We ran r2SCAN on ThPtSi [I41md, tetragonal] and found that its mass per unit volume is 11.80 g/cc, its decomposition energy ΔE_d (compound minus competing phases) is -59 meV/atom, its energy of cohesion is 6.69 eV per atom and its DOS(E_F) is 0.71 per eV per atom.
When Li5Mn3O8 [C2/m] is calculated with r2SCAN+U, the mass per unit volume is 4.00 g/cc and the decomposition energy ΔE_d (compound minus competing phases) is 43 meV/atom.
When HgSe2 [C2/m, monoclinic] is calculated with optB86b-vdW, the mass per unit volume is 7.06 g/cc and the decomposition energy ΔE_d (compound minus competing phases) is 119 meV/atom.
We ran r2SCAN on K2PdC4 [P-3m1, trigonal] and found that its calculated smallest direct band-gap energy E_g,dir is 1.58 eV.
When Ac4NiPdO8 [Cmmm] is calculated with r2SCAN+U, the calculated energy gap is 0.99 eV.
We ran r2SCAN+U on NiSO4 [Cmcm] and found that its formation energy is -1.52 eV per atom. As measured, it has a formation enthalpy of -1.508 eV/atom (powder, 298.15 K, calorimetry).
When RbKIF2 [I4/mmm, tetragonal] is calculated with r2SCAN, the net magnetization is 0.00 μB per atom.
When SrFeO4 [I41/amd, tetragonal] is calculated with r2SCANh, the net magnetization is 0.00 μB per atom.
When MoB2O6 [Pmn21, orthorhombic] is calculated with PET-MAD, Reuss's bound at 300 K (on a structure that the potential relaxed and DFT didn't), the K_R (300 K, MLIP) is 10 GPa.
We ran r2SCAN on NaTl-type LiIn and found that its shear modulus is 20 GPa and its elastic modulus is 51 GPa.
We ran r2SCAN+rVV10 on Pb(OH)Cl [Pnma, orthorhombic] and found that its calculated smallest direct band-gap energy E_g,dir is 3.87 eV.
We ran G0W0@HSE06 on rutile CoF2 (start: HSE06) and found that its bandgap from single-shot GW on top of HSE06 is 6.99 eV, its smallest same-spin direct gap from G0W0 on top of HSE06 is 7.10 eV, its spin splitting of the conduction band edge (HSE06+G0W0) is 0.00 eV and its valence band edge spin splitting (HSE06+G0W0) is 0.00 eV.